With r2SCAN, we obtain for Cu<sub>2</sub>AlRhO<sub>4</sub> (space group C2/m) a volume of 10.8 Å³ per atom.
As measured, NaGaO2 (Pna21) has a volume of 13.12 Å³/atom (diffraction). With HSE06, we obtain for sodium gallate (space group I-42d) a volume of 13.0 Å³ per atom.
Calculations on KLi<sub>2</sub>BN<sub>2</sub> (space group I4/mmm) with r2SCAN yield a volume of 11.8 Å³ per atom.
Calculations on Li<sub>2</sub>CoP<sub>2</sub> (space group P-4m2) with r2SCAN yield a volume of 15.4 Å³ per atom.
With r2SCAN, we obtain for Os2BeSi (space group Fm-3m) a volume of 11.8 Å³ per atom.
With r2SCAN, we obtain for Ba<sub>3</sub>Au<sub>2</sub> (space group P4/mbm) a volume of 37.1 Å³ per atom.
Calculations on La<sub>2</sub>Pt<sub>3</sub>Ge<sub>5</sub> (space group Ibam) with r2SCAN yield a volume of 19.6 Å³ per atom.
With r2SCAN+rVV10, we obtain for KHTe (space group Amm2) a volume of 30.0 Å³ per atom.
Calculations on SrAl<sub>2</sub>P<sub>2</sub> (space group P6<sub>3</sub>/mmc) with r2SCAN yield a volume of 22.8 Å³ per atom.
With r2SCAN, we obtain for PaRuB<sub>2</sub> (space group Pnma) a volume of 12.6 Å³ per atom.
With PBEsol, we obtain for YZnH (space group P4/nmm) a volume of 16.6 Å³ per atom.
Calculations on ScTaOs2 (space group Fm-3m) with r2SCAN yield a volume of 16.1 Å³ per atom.
Calculations on cadmium pertechnetate (space group P-3m1) with r2SCAN yield a volume of 17.9 Å³ per atom.
Calculations on Ga<sub>2</sub>GeS<sub>4</sub> (space group P2) with r2SCAN+rVV10 yield a volume of 21.8 Å³ per atom.
With r2SCAN+rVV10, we obtain for La<sub>3</sub>Sn<sub>2</sub>Ge<sub>3</sub> (space group Cmcm) a volume of 27.0 Å³ per atom.
Calculations on Tl2ZnGeO4 (space group I-4) with r2SCAN yield a volume of 16.1 Å³ per atom.
Calculations on 2H-molybdenum sulfide selenide (space group P6<sub>3</sub>mc) with r2SCAN+D4 yield a volume of 19.4 Å³ per atom.
When ZrO2 (P21/c) is measured, the volume is 11.88 Å³/atom (diffraction). Calculations on zirconia (space group P-43m) with r2SCAN yield a volume of 11.2 Å³ per atom.
With r2SCAN+rVV10, we obtain for Sc<sub>3</sub>Hf<sub>2</sub>Se<sub>6</sub> (space group C2/m) a volume of 21.3 Å³ per atom.
With r2SCAN, we obtain for Lu<sub>3</sub>YB<sub>4</sub> (space group P-6m2) a volume of 15.7 Å³ per atom.
When MnF2 (P42/mnm) is measured, the volume is 13.10 Å³/atom (diffraction). With r2SCAN+U, we obtain for rutile manganese(II) fluoride (space group P4<sub>2</sub>/mnm) a volume of 13.2 Å³ per atom.
With r2SCAN, we obtain for Mn<sub>2</sub>PtZn (space group I4/mmm) a volume of 14.7 Å³ per atom.
With r2SCAN, we obtain for YZnPO (space group R-3m) a volume of 16.4 Å³ per atom.
Calculations on MgGaCl<sub>3</sub> (space group Pm-3m) with r2SCAN+rVV10 yield a volume of 23.5 Å³ per atom.